DFT results

According to EAM (force field), CoNi2Cu [No. 160] has a shear modulus (VRH average) of 74.57 GPa, a Hill-averaged Young's modulus of 194.0 GPa, an elastic stiffness constant C11 of 289.1 GPa, an elastic stiffness constant C12 of 112.8 GPa, an elastic stiffness constant C13 of 87.33 GPa and an elastic stiffness constant C33 of 305.0 GPa.
At the r2SCAN+rVV10 level, InGaN2 [P4/mmm] shows a volume per atom of 11.2 Å^3/atom.
At the DFT-PBEsol level, defect chalcopyrite ZnGa2S4 shows a volume per atom of 20.6 Å^3/atom.
At the revPBE+D3(BJ) level, B2 LaAg shows an elastic stiffness constant C44 of 27.88 GPa, a Poisson's ratio (Hill) of 0.401, a longitudinal sound speed in the polycrystalline material of 3.031 km s⁻¹, a transverse acoustic velocity vT in polycrystalline form of 1.231 km s⁻¹ and an elastic Debye temperature θD of 139.4 K. When it is measured, the C44 is 20.9 GPa (270 K, elastic constant measurement) and the Debye temperature is 125 K (cubic, calorimetric).
According to DFT-r2SCAN, GdCuPb [No. 194] has a maximum atom-resolved spin moment of 6.863 μ_B.
At the DFT-PBEsol level, α-Si3N4 [No. 159] (ε_[11-20] = -1%, uniaxial) shows a length of lattice vector a of 7.772 angstrom, a c of 5.647 angstrom, a crystal density of 3.175 g/cm3, an average nearest-neighbor distance of 1.729 angstrom, a minimum first-shell distance around N of 1.723 angstrom and a distance from N to its farthest first-shell neighbor of 1.753 angstrom. As measured, unstrained Si3N4 (trigonal, P31c) has a density of 3.17 g/cm³. As measured, unstrained Si3N4 (α, P31c) has a = 7.753, c = 5.618 Å (X-ray diffraction).
At the DFT-PBEsol level, ordered Sn0.25Ge0.75Te [No. 65] shows a formation energy of -0.21 eV/atom.
According to DFT-PBEsol, Y2PdZnSn4 [No. 123] (at the lattice parameters of Y2PdCdSn4) has a density of states within about 0.2 eV of the Fermi energy of 0.444 states/eV per atom.
At the DFT-PBE level, wurtzite AlN [P63mc] (+1.5% biaxial strain in the (0001) plane) shows a lowest optical phonon frequency at Γ (imaginary shown as negative) of 241.9 1/cm and a direction-averaged optical dielectric constant of 4.585. Experiment gives unstrained AlN (P63mc) an electronic permittivity of 4.6.
According to AM05, HfMoSi [No. 62] has a density of states within about 0.4 eV of the Fermi energy of 0.431 states/eV per atom.
According to SevenNet-0+D3(BJ) (machine-learned potential), ordered In0.8Al0.2P [No. 160] has a volume per atom of 24.4 Å^3/atom.
At the PET-MAD-S 1.6 (machine-learned potential) level, YGaN2 [No. 166] shows a formation energy of -1.01 eV/atom.
At the DFT (LDA) level, Pd3Ag3Sn2 [No. 25] (at the lattice parameters of Ni3Ag3Sn2) shows a density of states within about 0.2 eV of the Fermi energy of 0.332 states/eV per atom.
At the SevenNet-0 (machine-learned potential) level, Mg2HfGeO6 [No. 146] shows a shear modulus (VRH average) of 72.61 GPa, a Hill-averaged Young's modulus of 187.0 GPa, an elastic stiffness constant C11 of 280.9 GPa, an elastic stiffness constant C12 of 124.6 GPa, an elastic stiffness constant C13 of 79.08 GPa and an elastic stiffness constant C33 of 215.6 GPa.
According to DFT-r2SCAN, Cs4Cr2O5 [No. 15] has a maximum atom-resolved spin moment of 2.640 μ_B.
According to DFT (LDA), a freestanding sheet of WCrO6 (+3% in-plane biaxial strain) (remark: doubtful) has a VBM depth below vacuum of 9.29 eV.